{"formula": "Li2Na2SeTe", "sg": "P4mm", "xc": "r²SCAN", "lowest optical-branch frequency at the BZ center (negative for an imaginary mode) [cm⁻¹]": -155.3, "average electronic part of the relative permittivity": 4.534, "polarization-averaged long-wavelength refractive index": 2.129}
{"formula": "La2Co2PbSi", "sg": "P4mm", "case": "on the lattice of La2Co2GeSi", "xc": "MACE-MPA-0 (machine-learned potential)", "lowest optical-branch frequency at the BZ center (negative for an imaginary mode) [cm⁻¹]": 72.93}
{"formula": "orthorhombic Al₃PAsSb", "sg": "C222, orthorhombic", "case": "at the lattice parameters of Ga₃PAsSb", "xc": "CAM-B3LYP", "computed smallest direct gap [eV]": 4.136}
{"formula": "cubic WO₂", "sg": "Fm-3m, cubic", "case": "ε_biax = +1% in the (001) plane", "xc": "r²SCAN", "V/N [Å³ per atom]": 10, "experiment": "unstrained WO2 (P21/c): volume 11.09 Å³/atom (diffraction)"}
{"formula": "TlPF6", "sg": "R-3m", "case": "+0.8% biaxial strain in the (0001) plane", "xc": "DD-r²SCANH", "computed smallest direct gap [eV]": 9.852}
{"formula": "tetragonal BaCdTe₂", "sg": "I-4m2, tetragonal", "xc": "GGA-PBEsol", "crystal density [g/cc]": 6.061, "mean NN distance [Å]": 3.015, "lattice constant a [Å]": 4.333, "cell length c [Å]": 14.74, "mean distance d_avg of the 4 nearest atoms from the Cd site [Å]": 2.824}
{"formula": "trigonal BaOsAsO₆", "sg": "P312, trigonal", "xc": "MACE-MPA-0 (machine-learned potential)", "remark": "not the ground state; without LO-TO splitting", "ω_max(Γ) [cm⁻¹]": 661}
{"formula": "Ba2MgS2Br2", "sg": "I4/mmm", "case": "+2% biaxial strain in the (100) plane, other dimensions held", "xc": "r²SCAN", "remark": "without LO-TO splitting", "ω_max(Γ) [cm⁻¹]": 362}
{"formula": "tetragonal YRhInAl₄", "sg": "P4/mmm, tetragonal", "xc": "GGA-PBEsol", "electron-phonon resistivity at 300 K [uOhm cm]": 12}
{"formula": "orthorhombic Mg₃MnFe₂Pt₆", "sg": "Cmmm, orthorhombic", "xc": "PBEsol+SOC", "remark": "not the ground state", "electronic DOS in a window of about ±0.4 eV centered on the Fermi energy [states/eV per atom]": 0.612, "highest spin magnetic moment among all atomic sites [μ_B]": 3.656, "maximum absolute site-resolved orbital moment m_orb [μ_B]": 0.048}
{"formula": "tetragonal Cd₄BiTeSBr", "sg": "I-4m2, tetragonal", "xc": "r²SCAN", "ΔHf [eV per atom]": -0.4}
{"formula": "tetragonal CaMg₂Zn₃", "sg": "P4/mmm, tetragonal", "xc": "HSE", "lowest optical-branch frequency at the BZ center (negative for an imaginary mode) [cm⁻¹]": 86.16}
{"formula": "In3GaN2SbAs", "sg": "Cm", "xc": "SevenNet-0 (machine-learned potential)", "remark": "doubtful: it relaxed to a cell whose proportions differ from the given one's by over 8%", "Debye temperature from elastic constants [K]": 159.7}
{"formula": "tetragonal In₂YSi₂", "sg": "I4/mmm, tetragonal", "xc": "r²SCAN", "electronic DOS in a window of about ±0.2 eV centered on the Fermi energy [states/eV per atom]": 0.507, "Drude ħω_p (rms average over x, y and z) [eV]": 7.081, "Drude ħω_p (ab-plane component) [eV]": 5.739, "intraband plasma energy for polarisation parallel to the c axis [eV]": 9.193, "ρ0λ averaged over transport directions [10⁻¹⁶ Ω m²]": 9.492, "basal-plane ρλ [10⁻¹⁶ Ω m²]": 13.70}
{"formula": "hcp Cd", "case": "at p = 1.5 GPa", "xc": "r²SCAN", "V/N [Å³ per atom]": 21, "experiment": "Cd (P63/mmc) at ambient pressure: volume 21.59 Å³/atom (diffraction)"}
{"formula": "tetragonal Rb₂Ba₂BiSb", "sg": "P-4m2, tetragonal", "case": "at the lattice parameters of K₂Ba₂BiSb", "xc": "PBE0", "computed smallest direct gap [eV]": 2.012}
{"formula": "MnNi3Ga2", "sg": "P-3m1", "xc": "AM05", "remark": "doubtful: it includes the strain energy of another functional's geometry", "ΔHf [eV per atom]": -0.3}
{"formula": "orthorhombic Cd₂Al₂O₅", "sg": "Ima2, orthorhombic", "xc": "r²SCAN", "crystal density [g/cc]": 5.978, "mean NN distance [Å]": 1.905, "lattice constant a [Å]": 13.88, "unit-cell edge length b [Å]": 5.404, "cell length c [Å]": 5.313, "mean distance d_avg of the 7 nearest atoms from the Cd site [Å]": 2.400}
{"formula": "ZrWSSe3", "sg": "P3m1", "xc": "r²SCAN+rVV10", "electronic DOS in a window of about ±0.2 eV centered on the Fermi energy [states/eV per atom]": 0.303}
{"formula": "Y3HfAl8", "sg": "P3m1", "xc": "MACE-MPA-0 (machine-learned potential)", "bulk elastic modulus [GPa]": 90}
{"formula": "orthorhombic CoCuPd₈", "sg": "Cmmm, orthorhombic", "xc": "PET-OMat-S (machine-learned potential)", "lowest optical-branch frequency at the BZ center (negative for an imaginary mode) [cm⁻¹]": 83.39}
{"formula": "Pb2BiNbO6", "sg": "R3", "case": "on the lattice of Sn2BiNbO6", "xc": "r²SCAN+rVV10", "mean NN distance [Å]": 2.075, "mean distance d_avg of the 3 nearest atoms from the Pb site [Å]": 2.246}
{"formula": "orthorhombic W₂TiMoSe₈", "sg": "Pmm2, orthorhombic", "xc": "rVV10", "bulk elastic modulus [GPa]": 49}
{"formula": "Ca3PbO5", "sg": "P-43m", "xc": "DFT-LDA", "lowest optical-branch frequency at the BZ center (negative for an imaginary mode) [cm⁻¹]": -50.60, "signed birefringence (nε − nω)": 0.000}
{"formula": "cubic TiSe₂", "sg": "Fd-3m, cubic", "xc": "r²SCAN", "crystal density [g/cc]": 5.046, "mean NN distance [Å]": 2.560, "lattice constant a [Å]": 10.27, "mean distance d_avg of the 3 nearest atoms from the Se site [Å]": 2.560, "experiment": "TiSe2 (hexagonal, P-3m1): density 5.26 g/cm³"}
{"formula": "tetragonal Ti₄C₅", "sg": "I4/m, tetragonal", "case": "at the lattice parameters of Ti₄O₅", "xc": "GFN1-xTB (tight binding)", "remark": "without LO-TO splitting", "ω_max(Γ) [cm⁻¹]": 591}
{"formula": "rhombohedral ScInSe₂", "sg": "R3m, rhombohedral", "xc": "r²SCAN", "computed band gap Eg [eV]": 0.2}
{"formula": "tetragonal AlN", "sg": "P4₂/mnm, tetragonal", "case": "ε_biax = -2% in the (110) plane", "xc": "r²SCAN", "lattice constant a [Å]": 5.261, "cell length c [Å]": 3.036, "crystal density [g/cc]": 3.241, "mean NN distance [Å]": 1.840, "smallest first-neighbour distance of nitrogen [Å]": 1.832, "maximum distance from N to its first-shell neighbors [Å]": 1.897, "experiment": "unstrained AlN (hexagonal, P63mc): density 3.26 g/cm³ (theoretical)"}
{"formula": "rhombohedral GaAlB₃N₅", "sg": "R3m, rhombohedral", "case": "ε_biax = -0.75% in the (0001) plane", "xc": "r²SCAN", "V/N [Å³ per atom]": 8}
{"formula": "HfNi6Al", "sg": "P-6m2", "xc": "MACE-MPA-0 (machine-learned potential)", "lowest optical-branch frequency at the BZ center (negative for an imaginary mode) [cm⁻¹]": 94.42}
{"formula": "Pb2S3", "sg": "R-3m", "xc": "r²SCAN+rVV10", "electronic DOS in a window of about ±0.2 eV centered on the Fermi energy [states/eV per atom]": 0.461}
{"formula": "rhombohedral InGa₃P₃As", "sg": "R3m, rhombohedral", "case": "ε_biax = -1% in the (0001) plane", "xc": "r²SCAN", "lowest optical-branch frequency at the BZ center (negative for an imaginary mode) [cm⁻¹]": 45.40}